First-principles data

Crystal  Space group  System  Functional  Remark  Result  expt.
Fe2CuCo2NiGa2  P-4m2  -  PBEsol  -  ρ 8.972 g cm⁻³; nearest-neighbor distance averaged over all atoms 2.480 Å; unit-cell edge length a 3.684 Å; lattice parameter c 6.698 Å; ⟨dNN⟩ (Cu site, 12-fold coordination) 2.540 Å  -
Lu2NbVO8  C2  -  PET-MAD-S 1.6 (machine-learned potential)  doubtful  average volume per atom 11.6 A^3/atom  -
trigonal Mg6Rh2Pt  P-3m1  (0001) plane strained biaxially by -2%  PET-OMAD-S (machine-learned potential)  -  strain energy 8.476 meV atom⁻¹; avg. in-plane stress (+ = tension) -4.228 GPa  -
Ba2IrRhAs2F2  P-4m2  -  r2SCAN  -  average volume per atom 20.4 A^3/atom  -
GeSi5  P2/c  -  SCAN0  -  computed lowest direct band-gap energy E_dir 1.843 eV  -
Al2TeSe  P63mc  -  HSE06+D3  without LO-TO splitting  maximum zone-center phonon frequency (no LO-TO splitting) 453 cm-1  -
triclinic C6H12N2O8  P-1  -  r²SCAN+D3(BJ)  -  average volume per atom 8.6 A^3/atom  volume = 8.99 Å³/atom (120 K, diffraction)
rhombohedral Bi3Se4  R-3m  (0001) plane strained biaxially by -1%  r²SCAN+D3(BJ)  -  mean density of states in a window of roughly ±0.2 eV centred on EF 0.393 states/eV per atom; strain energy 1.461 meV atom⁻¹; avg. in-plane stress (+ = tension) -0.748 GPa  -
SrMg2Ir4Si4  I-42m  -  sX-LDA  -  mean density of states in a window of roughly ±0.4 eV centred on EF 0.308 states/eV per atom  -
triclinic GaSe2  P1  -  HSE06  -  average volume per atom 27.0 A^3/atom  -
orthorhombic TiCu2  Cmcm  uniaxially strained by +1.5% along [001], zero transverse strain  r2SCAN  -  mean density of states in a window of roughly ±0.2 eV centred on EF 0.533 states/eV per atom; strain energy 2.449 meV atom⁻¹; σ (uniaxial, tension positive) 3.736 GPa  -
rhombohedral silver antimony selenide  R-3m  -  PBEsol  -  bulk modulus B 71 GPa  -
trigonal CsMnFeCl6  P-31c  -  WC  not the ground state; doubtful: the smearing may have much effect on the result  largest local spin magnetic moment μ_spin 4.469 Bohr magnetons  -
orthorhombic Ga4AlAsP4  Imm2  +2.25% shear, axes [100] and [010]  SCAN+rVV10  -  computed energy gap 1.58 eV  -
zinc gallate spinel  -  +1.6% [001] uniaxial strain  HSE06  -  average volume per atom 10.5 A^3/atom  -
Pb3Sn2Se5  I4/mmm  -  vdW-DF2  -  E_f -0.58 eV per atom  -